DFT results

WV2S2Se4 in P3m1, treated as non-magnetic / rev-vdW-DF2 / a-axis lattice constant: 3.247 Å / c: 19.42 Å / theoretical density: 6.234 g/cm3 / average nearest-neighbor distance: 2.458 Å
In2Te3 in Cmc2_1, (001) biaxial strain, ε = +0.5% / HSE06+D3 / a-axis lattice constant: 4.402 Å / b-axis lattice constant: 21.92 Å / c: 7.132 Å / theoretical density: 5.910 g/cm3 / average nearest-neighbor distance: 2.807 Å / shortest Te–X distance (X in the first shell): 2.746 Å; vs measured: unstrained In2Te3 (fcc, F-43m): density 5.78 g/cm³
Ta6W5Nb in Immm, (001) biaxial strain, ε = -1% / r²SCAN / a-axis lattice constant: 4.536 Å / b-axis lattice constant: 6.408 Å / c: 13.89 Å / theoretical density: 17.26 g/cm3 / average nearest-neighbor distance: 2.773 Å / shortest Nb–X distance (X in the first shell): 2.788 Å
C8H8OS2 in P-1 / HSE06+D3 / a-axis lattice constant: 6.917 Å / b-axis lattice constant: 7.911 Å / c: 8.096 Å / theoretical density: 1.523 g/cm3 / average nearest-neighbor distance: 1.211 Å
BaOsFeO6 in P312 / r²SCAN / a-axis lattice constant: 5.138 Å / c: 5.613 Å / theoretical density: 6.204 g/cm3 / average nearest-neighbor distance: 1.972 Å
Zr2AuGa3 in R-3m, (11-20) biaxial strain, ε = +1.2% / r²SCAN / a-axis lattice constant: 5.333 Å / c: 13.07 Å / theoretical density: 9.204 g/cm3 / average nearest-neighbor distance: 2.790 Å / shortest Zr–X distance (X in the first shell): 3.083 Å / first-shell Zr bond distance (max.): 3.301 Å
Cs3Tl2GaO6 in C2/m, +0.75% biaxial strain in the (010) plane / HSE / a-axis lattice constant: 5.962 Å / b-axis lattice constant: 10.20 Å / c: 6.996 Å / theoretical density: 7.921 g/cm3 / average nearest-neighbor distance: 2.352 Å / shortest Cs–X distance (X in the first shell): 2.954 Å
CaIn2SiO6 in Cc, external pressure of 4 GPa / r²SCAN / a-axis lattice constant: 10.68 Å / b-axis lattice constant: 8.968 Å / c: 5.528 Å / theoretical density: 5.197 g/cm3 / average nearest-neighbor distance: 1.889 Å / shortest O–X distance (X in the first shell): 1.611 Å
WTaMoRu5 in Cm / GGA-PBEsol / a-axis lattice constant: 8.832 Å / b-axis lattice constant: 5.557 Å / c: 6.444 Å / theoretical density: 13.92 g/cm3 / average nearest-neighbor distance: 2.601 Å / β (conventional cell): 133.2 °
Ba2MnMoO6 in Fm-3m, external pressure of 10 GPa / r²SCAN / a-axis lattice constant: 7.994 Å / theoretical density: 6.782 g/cm3 / average nearest-neighbor distance: 2.115 Å; vs measured: Ba2MnMoO6 (Fm-3m) at ambient pressure: a = 8.163 Å (1.5 K, high-resolution neutron powder diffraction)
C4H6N4O3S2 in P-1, external pressure of 2 GPa / HSE06+D3 / a-axis lattice constant: 5.106 Å / b-axis lattice constant: 8.639 Å / c: 8.968 Å / theoretical density: 2.000 g/cm3 / average nearest-neighbor distance: 1.219 Å / shortest H–X distance (X in the first shell): 1.021 Å; vs measured: C4H6N4O3S2 (P-1): a = 5.282, b = 8.929, c = 9.352 Å (single crystal, 100 K, single-crystal X-ray diffraction, on the paper's own axes)
C18H8N4Te2 in C2/m, (001) biaxial strain, ε = -1% / r2SCAN+D3(BJ) / a-axis lattice constant: 10.94 Å / b-axis lattice constant: 18.75 Å / c: 3.355 Å / theoretical density: 2.602 g/cm3 / average nearest-neighbor distance: 1.272 Å / shortest N–X distance (X in the first shell): 1.302 Å